First-principles data

Compound, Symmetry, Functional, V/N [Å3/atom], expt.
In(OH)2F·H2O, Pc, r²SCAN+rVV10, 8.4, -
hexagonal magnesium sulfide, P-6m2, r²SCAN+rVV10, 17.6, MgS (Fm-3m): volume = 17.61 Å³/atom (diffraction)
rhombohedral KNb(BO3)2, R-3m, DFT (r2SCAN), 12.6, -
UMn4Al8, I4/mmm, DFT (r2SCAN), 15.6, volume = 15.17 Å³/atom (diffraction)
monoclinic Cr3NbO8, P2, r²SCAN+U, 10.1, -
Ti2Al, Cmmm, DFT (r2SCAN), 16.6, -
monoclinic niobium oxide dichloride, C2/m, DFT (PBE), 24.1, -
beta-rubidium silanide, -, DFT (r2SCAN), 18.3, -
tetragonal BaBe2Si2, I4/mmm, DFT (PBE), 17.6, -
ZrTiNb2S8, C2/m, DFT (r2SCAN), 21.1, -
KCuVO4, C2/c, DFT (r2SCAN), 15.2, -
orthorhombic Cu2ZnO3, F222, DFT (r2SCAN), 11.1, -
trigonal Mg2CdBi2, P3m1, DFT (PBEsol), 27.7, -
KMn2O4, Pm, r²SCAN+U, 13.6, -
Si2O3ClF, P3, r²SCAN+rVV10, 18.5, -
tetragonal Tl2HgSnS4, I-42m, DFT (r2SCAN), 26.4, -